DFT results

HSEsol gives tetragonal Rh2SrB2N (I4/mmm) (at 2.5 gigapascals) a density of states within about 0.2 eV of the Fermi energy of 0.135 states/eV per atom.
MS-B86bl predicts that trigonal Al2GaPSb2 (P3m1) (+1.2% equibiaxial strain in (0001)) has a mean atomic volume of 27.3 Å^3/atom.
PBEsol gives rhombohedral SrRbCsS2O8 (R3m) (remark: without LO-TO splitting) a highest-frequency Γ mode without LO–TO splitting of 1137 cm⁻¹.
r2SCAN gives Cs2BaZn2Se4 (C2/m) a mean atomic volume of 33.5 Å^3/atom.
AM05 predicts that orthorhombic Cr-Co compound CrCo5 (Cmmm) (remark: doubtful: it includes the strain energy of another functional's geometry) has an enthalpy of formation of 0.04 eV/atom.
HSE06 predicts that trigonal lead magnesium sulfide Pb2MgS3 (P-3m1) has a mean atomic volume of 23.5 Å^3/atom.
HSE06 gives monoclinic potassium calcium titanium sulfide K2CaTiS4 (P2/m) a lowest zone-centre optic mode frequency (negative when imaginary) of -127.0 cm⁻¹.
PBEsol predicts that tetragonal indium copper oxide In2CuO4 (P4/ncc) (lattice parameters set to Bi2CuO4 values) has a density of states within about 0.4 eV of the Fermi energy of 0.172 states/eV per atom, a spin polarization near EF of 72.69 % and a maximum spin magnetic moment on a single atom of 0.541 μ_B.
WC predicts that tetragonal Sc-W-Al compound ScW2Al4 (I4/mmm) has a density of states within about 0.2 eV of the Fermi energy of 0.480 states/eV per atom.
PET-OMat-S+D3(BJ) (machine-learned potential) predicts that HfCl2IBr (Pc) has an enthalpy of formation of -1.80 eV/atom.
HSE06 gives trigonal Hg5Be3S6Se2 (P3m1) a computed bandgap energy of 0.34 eV.
vdW-DF3-opt1 predicts that orthorhombic La-Cu-Pt-Zn compound LaCuPt2Zn2 (Cccm) has a mean atomic volume of 17.2 Å^3/atom.
PBEsol predicts that layered perovskite strontium orthotitanate (sheared by +4.5% between the [100] and [001] axes) has a lowest zone-centre optic mode frequency (negative when imaginary) of 111.9 cm⁻¹, a one-third of the trace of the high-frequency dielectric tensor of 5.035 and a static refractive index n(0) averaged over directions of 2.244. When unstrained Sr2TiO4 (I4/mmm) is measured, the electronic permittivity is 4.5 (powder, infrared reflectivity fit).
rev-vdW-DF2 gives MgLaGe2 (P4/mmm) (on the lattice of MgLaSn2) a density of states within about 0.2 eV of the Fermi energy of 0.586 states/eV per atom and an average Fermi velocity of 6.401 10⁵ m/s.
r2SCAN predicts that orthorhombic yttrium oxyorthogermanate (Cmc21) (+2% equibiaxial strain in (001)) has a distance from yttrium to the furthest atom in its first coordination sphere of 2.455 Å and a strain perpendicular to the (001) plane of -0.904 %.
r²SCAN+SOC gives InTlAl3Sb5 (Imm2) a computed min. direct gap of 0.411 eV.